DFT results

AgCu2NbSe4 (P-42m) / r²SCAN / average volume per atom: 24.8 A^3/atom
Ni₇Pt (No. 166) / r²SCAN / average volume per atom: 11.4 A^3/atom
NaCrV4O12 (P-1) / r²SCAN+U / average volume per atom: 11.3 A^3/atom
Pt₂BiSb (No. 59) / r²SCAN+rVV10 / average volume per atom: 21.7 A^3/atom
TaSe (R-3m) / r²SCAN+rVV10 / average volume per atom: 21.0 A^3/atom
Cs₂NaYH₃F₃ (No. 166) / r²SCAN / average volume per atom: 20.1 A^3/atom
Ti₃O₂ (No. 166) / r²SCAN / average volume per atom: 11.2 A^3/atom
Hf₅Pb₂B₈ (No. 12) / r²SCAN / average volume per atom: 13.2 A^3/atom
Hf₁₇Te₁₈ (No. 99) / r²SCAN+D3 / average volume per atom: 25.5 A^3/atom
Pt₈PTe₇ (No. 160) / r²SCAN / average volume per atom: 23.4 A^3/atom
SbF5 (C2/c) / r²SCAN+rVV10 / average volume per atom: 13.4 A^3/atom
La16Ti15ReGe16 (I-42m) / PBEsol / average volume per atom: 22.2 A^3/atom
Hf₉C₆As₄ (No. 164) / PBEsol / average volume per atom: 14.7 A^3/atom
ZrMnGe (No. 62) / r²SCAN / average volume per atom: 17.1 A^3/atom
ScZrAsP (No. 129) / r²SCAN+rVV10 / average volume per atom: 19.2 A^3/atom
Ba₈O(O₂)₇ (No. 107) / r²SCAN / average volume per atom: 17.2 A^3/atom
CsRbSc₂O₄ (No. 7) / r²SCAN+rVV10 / average volume per atom: 19.8 A^3/atom
GeSb₄Te₄ (No. 164) / r²SCAN+D4 / average volume per atom: 31.1 A^3/atom
HfNbBC (No. 63) / r²SCAN / average volume per atom: 12.1 A^3/atom
Se3O4 (P3121) / r²SCAN+rVV10 / average volume per atom: 18.5 A^3/atom
La2UO3Te2 (P4/nmm) / r²SCAN / average volume per atom: 21.7 A^3/atom
Cu4Ga3AlTe8 (P-4) / r²SCAN+rVV10 / average volume per atom: 26.9 A^3/atom
K₂LiLuH₆ (No. 225) / r²SCAN / average volume per atom: 14.9 A^3/atom
SnIrBr5 (C2/m) / r²SCAN / average volume per atom: 34.6 A^3/atom
NaCl-type lanthanum monoarsenide / r²SCAN / average volume per atom: 29.8 A^3/atom [lab value: volume = 28.72 Å³/atom (diffraction)]
Ac₃N₂ (No. 166) / r²SCAN+rVV10 / average volume per atom: 25.8 A^3/atom
Sc2O3 (C2/m) / r²SCAN+rVV10 / average volume per atom: 11.9 A^3/atom [lab value: Sc2O3 (Ia-3): volume = 11.89 Å³/atom (296 K, diffraction)]
Hf2Ta6C6N3 (C2/m) / r²SCAN / average volume per atom: 11.7 A^3/atom
Ga₂AlN₃ (No. 115) / r²SCAN / average volume per atom: 11.1 A^3/atom
ordered HgSe₀.₅S₀.₅ (No. 115) / r²SCAN+rVV10 / average volume per atom: 27.3 A^3/atom
CoPt₃Sn₄ (No. 64) / r²SCAN / average volume per atom: 19.5 A^3/atom
KBiOTe (No. 129) / HSE06 / average volume per atom: 25.1 A^3/atom